Computed values

rev-vdW-DF2 predicts that orthorhombic GeS (space group Pnma) (+1% biaxial strain in the (100) plane) has a hole effective mass (harmonic mean over directions) of 0.502 mₑ, a strain energy of 1.104 meV per atom and a mean in-plane stress σ∥ (positive = tensile) of 0.986 GPa. As measured, unstrained GeS (orthorhombic layered, Pnma) has a hole mass of 1.59 m_e (along b, 77 K, ARPES).
r2SCAN meta-GGA predicts that NaLiTa2O6 (space group Cmmm) (remark: doubtful) has a hole effective mass (harmonic mean over directions) of 1.670 mₑ.
GGA-PBEsol gives ordered Sn0.25Si0.75O2 (space group Immm) a hole effective mass (harmonic mean over directions) of 1.314 mₑ, a Hill shear modulus of 149.6 GPa, a modulus of elasticity (Hill average) of 375.7 GPa, a Hill-averaged Poisson ratio of 0.256 and a longitudinal wave speed cL in a polycrystal of 9.432 km s⁻¹.
GGA-PBEsol gives Hf3ZrO8 (space group Amm2) (+1.6% uniaxial strain along [100], other dimensions held) (remark: doubtful) a hole effective mass (harmonic mean over directions) of 1.698 mₑ.
r2SCAN meta-GGA gives Li3TaSe2Te2 (space group Cc) (remark: doubtful) a hole effective mass (harmonic mean over directions) of 1.225 mₑ.
GGA-PBE predicts that Al4P2AsSb (space group Pmm2) has a hole effective mass (harmonic mean over directions) of 0.372 mₑ.
GGA-PBE gives LuInGa2O6 (space group P-3m1) a hole effective mass (harmonic mean over directions) of 2.432 mₑ.
GGA-PBEsol gives YAl2N3 (space group Cmc21) (+2% uniaxial strain along [010]) (remark: doubtful) a hole effective mass (harmonic mean over directions) of 1.414 mₑ.
GFN1-xTB (tight binding) gives 21R-SiC (+0.8% biaxial strain in the (10-10) plane) a hole effective mass (harmonic mean over directions) of 0.928 mₑ. In experiments on unstrained SiC (6H, P63mc), the hole mass is 1 m_e (single overall value).
GGA-PBE predicts that Li2CdGeSe4 (space group I-42m) (remark: doubtful) has a hole effective mass (harmonic mean over directions) of 0.449 mₑ.
PBE+D3(BJ) predicts that beta-GaSe has a hole effective mass (harmonic mean over directions) of 0.217 mₑ. In experiments on GaSe (P63/mmc), the hole mass is 0.8 m_e (hexagonal, in the basal plane).
GGA-PBE gives Ti2N2ClBr (space group Pmm2) (remark: doubtful) a hole effective mass (harmonic mean over directions) of 0.305 mₑ.